DFT results

## niobium phosphide(1 1 0) surface in I4_1md, 3.5 Å film
r2SCAN results
average nearest-neighbour interatomic distance: 2.457 Å
distance between the top and bottom atomic planes of the slab: 2.779 Å
shortest interatomic distance: 2.437 Å

## Ge1 Si1 Ti1(0 1 0) surface in Fdd2, 8.6 Å film
PBEsol results
density of states N(E) averaged over approximately EF ± 0.2 eV: 0.857 states/eV per atom

## Pt1 S1 Te1 in P3m1
PET-MAD-S 1.6 (machine-learned potential) results
remark: doubtful: it relaxed to a cell whose proportions differ from the given one's by over 8%
formation energy per atom: -0.42 eV/atom

## tungsten disulfide, two-dimensional structure
PBE results
EA: 3.68 eV

## Cd4 Hg3 Se8 Zn1 in Cm
PBE results
average distance from Hg to its 4 nearest neighbors: 2.703 Å
average distance from Zn to its 4 nearest neighbors: 2.518 Å

## cobalt chloride in C2/m
rVV10 results
maximum local spin moment: 2.475 Bohr magnetons
lab value: CoCl2 (R-3m): ordered moment 3 μB (for Co, neutron diffraction)

## WMoGe2Si2, (100) film, about 8 Å thick (on the ordered crystal's own axes), with V for the outermost Ge
PBEsol results
computed Eg: 0.00 eV

## N5 Sc3 Y2 in C2/m
PBE results
shortest interatomic distance: 2.203 Å

## Bi1 Sb3 Te6 in Cm
HSEsol results
computed Eg: 0.15 eV
lab value: Bi1 Sb3 Te6 (alloy, R-3m): band gap 0.17 eV (FTIR absorption edge)

## Ga2Al3P4As in R3m, (11-20) surface, 5.8 Å film
r²SCAN+rVV10 results
EA: 5.11 eV

## C6 Nb3 Ta2 W1(1 0 0) surface in C2/m, 14.1 Å film
PBE results
remark: doubtful: it includes the strain energy of another functional's geometry
surface energy γ: 3.06 J/m^2

## lutetium(III) selenide(0 1 0) surface in Immm, 5.5 Å film
PBEsol results
valence band maximum below the vacuum level: 5.74 eV

## silicon(1 1 1) surface, 12.5 Å film, hydrogen-capped
HSE06@PBE results
computed smallest direct gap: 2.451 eV
lab value: bulk Si (Fd-3m): smallest direct gap 3.4 eV (300 K)

## α-cristobalite SiO2 in P41212, (001) surface, 8.7 Å film
LDA results
surface energy γ: 2.35 J/m^2
lab value: SiO2 (amorphous): mean surface energy 0.259 J/m² (296 K, surface enthalpy, dried precipitated silica gel, heat of solution calorimetry)

## Ga1 In3 Se2 Te2 in P3m1, I_{Te} (next to 3 Ga), 1 in 8
PBE+D3 results
remark: doubtful: it includes the strain energy of another functional's geometry
ΔE_sub: 0.42 eV

## Ge1 O8 Si1 Sn2 in C2
LAK results
remark: doubtful
hole effective mass mh* harmonically averaged over directions: 4.629 m₀

## Pb3 S1 Se1 Te1 in P3m1, Al_{Pb} (next to 3 S and 3 Te), 1 in 12
PBEsol results
remark: doubtful
net spin magnetisation per cell: 0.136 Bohr magnetons
maximum local spin moment: 0.014 Bohr magnetons

## Ga1 Ta1 Te4 in P2/m, two-dimensional structure, 1 layer
PBE+D3(BJ) results
E_vac − EF: 4.77 eV

## Al1 N3 Sc2 in I4/mmm
SevenNet-l3i5 (machine-learned potential) results
cell volume per atom: 10.7 Å³ per atom

## Cs2RbTaO8 in I-42m, F substituting for O (7-fold site), 1 in 16
LDA results
cell parameter a: 7.182 Å
lattice parameter c: 7.945 Å
average nearest-neighbor distance at the doped site: 2.028 Å
relative change in volume per atom: 2.381 %

## zinc blende cadmium selenide(1 1 0) surface, 8.7 Å film
PBE results
average nearest-neighbour interatomic distance: 2.622 Å
distance between the top and bottom atomic planes of the slab: 6.971 Å
shortest interatomic distance: 2.614 Å

## Al8 Cu1 Mo2 Ni1 in P4/mmm, neutral Cu_{Mo} (next to 8 Al and 2 Cu), 24-atom cell, from the pure elements
PBEsol results
E_f: 1.93 eV

## AlB2-type zirconium diboride(11-20) surface, 7.8 Å film
LDA results
average nearest-neighbour interatomic distance: 1.984 Å
distance between the top and bottom atomic planes of the slab: 6.397 Å
shortest interatomic distance: 1.702 Å

## As1 Ga2 In1 P2(1 0 0) surface in Imm2, 6.1 Å film
PBEsol results
remark: doubtful: it includes the strain energy of another functional's geometry
surface energy γ: 0.76 J/m^2